First-principles data

Formula	Symmetry	System	Theory	Remark	Result	experimental value
monoclinic ScSbSe<sub>3</sub>	P2<sub>1</sub>/m	-	DFT (PBEsol)	-	hole mass (harmonic mean over directions) 0.426 m_e; shear modulus (Hill average) 14.31 GPa; Young's modulus (Hill average) 36.53 GPa; Poisson's ratio (Hill average) 0.276; longitudinal speed of sound in a polycrystal 3.025 km/s	-
Sr2SiGeO6	P21	on the lattice of Ba2SiGeO6	DFT (PBEsol)	doubtful	mean distance to the nearest neighbour 1.843 Å	-
BaZnGe	P4/nmm	-	HSE12+SOC	-	volume 27 Å³ per atom	BaZnGe (P63/mmc): volume 27.68 Å³/atom (diffraction)
monoclinic CsHF	C2/m	under 3 GPa	r2SCAN meta-GGA	-	lattice constant a 5.644 Å; lattice constant b 5.644 Å; lattice constant c 7.757 Å; density 4.396 g/cm³; mean distance to the nearest neighbour 1.879 Å; change in volume -18.25 %	-
hexagonal Sc<sub>3</sub>Si<sub>5</sub>	P-62m	-	DFT (PBEsol)	-	volume 16 Å³ per atom	-
hexagonal MnSi<sub>2</sub>	P6<sub>4</sub>22	-	WC	-	calculated band gap 0.0 eV	-
orthorhombic IrNi	Pmmn	-	DFT (PBEsol)	-	density of states within about 0.2 eV of the Fermi level 1.209 states/eV per atom; mean Fermi velocity 2.893 10⁵ m/s; shear modulus (Hill average) 146.7 GPa; Young's modulus (Hill average) 379.4 GPa; Drude plasma energy (mean over directions) 5.519 eV; resistivity times mean free path, ρλ (mean over directions) 6.419 10⁻¹⁶ Ω m²	-
orthorhombic TaVC<sub>2</sub>	Pmmn	-	TM	-	formation energy -0.6 eV per atom	-
BaZrAs2O8	C2/m	on the lattice of BaTiAs2O8	G0W0+BSE	-	binding energy of the lowest direct exciton 1.187 eV; energy of the lowest bright exciton 6.115 eV; refractive index at 589 nm with excitons 1.773	-
monoclinic Ca<sub>2</sub>Ti<sub>2</sub>SnSiO<sub>10</sub>	C2	-	MACE-MPA-0 (machine-learned potential)	doubtful: the cell and its end members may not have kept one structure	energy of mixing from CaTiSiO5 and CaTiSnO5 in the C2/c structure 10.00 meV/atom	-
monoclinic PdPt<sub>3</sub>B<sub>2</sub>	Pm	-	MACE-MPA-0 (machine-learned potential)	-	highest zone-centre vibration of the computed cell 618.8 cm⁻¹; energy of mixing from Pd2B and Pt2B in the Pnnm structure -14.76 meV/atom	-
trigonal TiSiC<sub>2</sub>	P3m1	-	N12	-	volume 11 Å³ per atom	-